Simulation summary

Within r2SCAN+D3(BJ), Cu2CdSnO4 (I4mm, tetragonal) (at 5 GPa) is found to have a lattice constant a of 5.491 Å, a unit-cell parameter c of 6.219 Å, a crystal density of 7.477 g/cm^3, a mean nearest-neighbour distance of 2.036 Å, a distance from cadmium to the closest atom in its first coordination shell of 2.384 Å and a distance from cadmium to the furthest atom in its first coordination sphere of 2.384 Å.
Within DFT (PBEsol), GeSi3O8 (P3, trigonal) (uniaxial strain ∥ [1-100]: -1.5%) is found to have a volume of 16.1 A^3/atom.
La2Y2Si3 (P-6m2, hexagonal) (at 3 GPa) was studied in r2SCAN meta-GGA, where its relative volume variation equals -5.194 %.
NiCu3 (R-3m, rhombohedral) (under biaxial strain of -1% in the (0001) plane) was studied in DFT (PBE), where its N(E) within ~0.2 eV of E_F equals 0.501 states/eV per atom and its mean Fermi velocity ⟨v_F⟩ equals 5.561 10⁵ m/s.
Ti3W3C5 (Cm, monoclinic) was studied in PET-OMat-S (machine-learned potential) (remark: without LO-TO splitting), where its highest optical phonon frequency at Γ equals 727 cm-1.
Within MACE-MPA-0 (machine-learned potential), HfZrN2O (Cm, monoclinic) is found to have a formation enthalpy of -2.19 eV per atom.
Within HSE06@PBE, Zr2GeSiO8 (I-4, tetragonal) (under biaxial strain of -3% in the (001) plane) is found to have a calculated minimum direct energy gap of 6.769 eV.
Within DFT (PBE), ScFe4Al8 (I4/mmm) is found to have a largest atomic spin magnetic moment of 1.420 μB. In the lab, it shows an ordered moment of 1.23 μB (single crystal, for Fe, 8 K, single-crystal neutron diffraction).